First-principles data

According to DFT-r2SCAN, tetragonal WMo₆ (I4/mmm, No. 139) has a unit-cell parameter a of 3.152 angstrom, a length of lattice vector c of 22.08 angstrom, a density of 11.50 g/cm^3, an average nearest-neighbor distance of 2.730 angstrom and a minimum interatomic distance of 2.729 angstrom.
At the DFT-r2SCAN level, Ge_Ti in cubic titanium(IV) sulfide (Fd3̄m, No. 227) (1-in-16 replacement) shows a unit-cell parameter a of 9.816 angstrom, an average distance from the impurity site to the 6 nearest atoms of 2.406 angstrom and a per-atom volume change ΔV/V0 of 0.192 %.
According to DFT-r2SCAN, Bi substituting for Te in Ag3VTe4 (P-43m) (25% Bi) has a unit-cell parameter a of 6.395 angstrom, an average distance from the impurity site to the 4 nearest atoms of 2.766 angstrom and a per-atom volume change ΔV/V0 of -0.942 %.
At the DFT-r2SCAN level, Pb_Ca in tetragonal CaCuBN (P4/nmm, No. 129) (1-in-8 replacement) shows a unit-cell parameter a of 3.547 angstrom, a length of lattice vector c of 7.975 angstrom, an average distance from the impurity site to the 5 nearest atoms of 2.657 angstrom and a per-atom volume change ΔV/V0 of 2.803 %.
According to DFT-r2SCAN, rhombohedral Ti₂Pd₂Sn (R3̄m, No. 166) has a unit-cell parameter a of 4.493 angstrom, a length of lattice vector c of 14.28 angstrom, a density of 8.531 g/cm^3, an average nearest-neighbor distance of 2.727 angstrom and a minimum interatomic distance of 2.713 angstrom.
At the DFT-r2SCAN level, tetragonal Zr₂CuS₄ (I4₁/amd, No. 141) shows a unit-cell parameter a of 7.356 angstrom and a length of lattice vector c of 10.40 angstrom.
At the r2SCAN+D3(BJ) level, Cl_Se (site 6 of 7) in trigonal Ti₂Pt₂SSe₇ (P3m1, No. 156) (1-in-21 replacement) shows a unit-cell parameter a of 3.616 angstrom, a length of lattice vector c of 22.98 angstrom, an average distance from the impurity site to the 3 nearest atoms of 2.634 angstrom and a per-atom volume change ΔV/V0 of 0.936 %.
According to DFT-r2SCAN, orthorhombic Fr₄AuCl₃ (Cmmm, No. 65) has a unit-cell parameter a of 10.22 angstrom, a lattice parameter b of 14.42 angstrom and a length of lattice vector c of 5.087 angstrom.
According to DFT-PBEsol, BaAu (Pnma) has a unit-cell parameter a of 8.246 angstrom, a lattice parameter b of 4.881 angstrom, a length of lattice vector c of 6.313 angstrom, a density of 8.739 g/cm^3, an average nearest-neighbor distance of 3.180 angstrom and a minimum interatomic distance of 3.011 angstrom. When BaAu (Pnma) is measured, a = 8.331, b = 4.931, c = 6.393 Å (diffraction, on the paper's own axes).
At the DFT-PBEsol level, P_O in cubic aluminum orthovanadate (AlVO₄) (F4̄3m, No. 216) (1-in-16 replacement) shows a unit-cell parameter a of 7.826 angstrom, an average distance from the impurity site to the 2 nearest atoms of 2.324 angstrom and a per-atom volume change ΔV/V0 of -5.128 %.
According to DFT-r2SCAN, Mg substituting for Ag in AgCu4Bi (F-43m) (1 in 4) has a unit-cell parameter a of 7.126 angstrom, an average distance from the impurity site to the 16 nearest atoms of 2.987 angstrom and a per-atom volume change ΔV/V0 of 0.314 %.
According to DFT-r2SCAN, N_O (next to 2 Al) in brownmillerite-type Ca₂MnAlO₅ (1-in-20 replacement) has a unit-cell parameter a of 14.12 angstrom, a lattice parameter b of 5.614 angstrom, a length of lattice vector c of 5.351 angstrom, an average distance from the impurity site to the 2 nearest atoms of 1.790 angstrom and a per-atom volume change ΔV/V0 of -1.097 %.
According to DFT-r2SCAN, Sb_Nb (next to 3 C and 3 N) in trigonal Nb₂MoCN₂ (P3m1, No. 156) (1-in-8 replacement) has a unit-cell parameter a of 2.946 angstrom, a length of lattice vector c of 8.706 angstrom, an average distance from the impurity site to the 6 nearest atoms of 2.396 angstrom and a per-atom volume change ΔV/V0 of 1.693 %.
At the DFT-HSE06 level, P substituting for O (site 4 of 11) in Bi4Ta2O11 (P-1) (1 in 22) shows a unit-cell parameter a of 6.728 angstrom, a lattice parameter b of 7.632 angstrom, a length of lattice vector c of 10.10 angstrom, an average distance from the dopant atom to the nearest neighboring atom of 2.566 angstrom and a per-atom volume change ΔV/V0 of 1.926 %.
At the DFT-PBEsol level, rhombohedral CoNi₄ (R3̄m, No. 166) shows a unit-cell parameter a of 2.446 angstrom and a length of lattice vector c of 30.06 angstrom.
At the DFT-r2SCAN level, monoclinic Zr₂FeSi₂ (C2/m, No. 12) shows a unit-cell parameter a of 9.867 angstrom, a lattice parameter b of 3.902 angstrom, a length of lattice vector c of 9.465 angstrom, a density of 6.115 g/cm^3, an average nearest-neighbor distance of 2.460 angstrom and a conventional unit cell angle β of 118.6 deg.
According to DFT-r2SCAN, Zr2MnPt9 (P4/mmm) has a unit-cell parameter a of 3.994 angstrom and a length of lattice vector c of 11.93 angstrom.
At the DFT-r2SCAN level, Bi substituting for Sn in SrSnGe (P3m1) (1 in 9) shows a unit-cell parameter a of 4.392 angstrom, a length of lattice vector c of 5.331 angstrom, an average distance from the impurity site to the 3 nearest atoms of 2.873 angstrom and a per-atom volume change ΔV/V0 of 0.935 %.
At the r2SCAN+D3(BJ) level, Fe substituting for Ni in Ni2PTe2 (P63/mmc) (1 in 12) shows a unit-cell parameter a of 3.558 angstrom, a length of lattice vector c of 17.60 angstrom, an average distance from the impurity site to the 7 nearest atoms of 2.400 angstrom and a per-atom volume change ΔV/V0 of -0.035 %.
At the DFT-HSE06 level, rhombohedral Pb₂Cd₂SnSe₅ (R3̄m, No. 166) shows a unit-cell parameter a of 4.217 angstrom, a length of lattice vector c of 51.28 angstrom, a density of 7.270 g/cm^3, an average nearest-neighbor distance of 2.942 angstrom and a minimum interatomic distance of 2.873 angstrom.
According to DFT-PBEsol, Co_Ni (site 1 of 4) in trigonal IrPt₄Ni₇ (P3̄m1, No. 164) (Co doping level: 3.57%) has a unit-cell parameter a of 2.647 angstrom, a length of lattice vector c of 24.82 angstrom, an average distance from the impurity site to the 12 nearest atoms of 2.628 angstrom and a per-atom volume change ΔV/V0 of 0.028 %.
According to DFT-r2SCAN, In_Si (site 2 of 2) in rhombohedral W₂TiSi₂C₅ (R3m, No. 160) (1-in-8 replacement) has a unit-cell parameter a of 3.190 angstrom, a length of lattice vector c of 41.41 angstrom, an average distance from the impurity site to the 4 nearest atoms of 2.174 angstrom and a per-atom volume change ΔV/V0 of 2.377 %.
At the DFT-r2SCAN level, Pt_Zn in zinc-blende ZnTe (1-in-16 replacement) shows a unit-cell parameter a of 6.100 angstrom, an average distance from the impurity site to the 4 nearest atoms of 2.607 angstrom and a per-atom volume change ΔV/V0 of -0.682 %.
At the DFT-r2SCAN level, N_O (site 1 of 3) in monoclinic lead metastannate (PbSnO₃) (C2/c, No. 15) (1-in-24 replacement) shows a unit-cell parameter a of 9.969 angstrom, a lattice parameter b of 5.776 angstrom, a length of lattice vector c of 9.998 angstrom, an average distance from the impurity site to the 2 nearest atoms of 2.122 angstrom and a per-atom volume change ΔV/V0 of 0.270 %.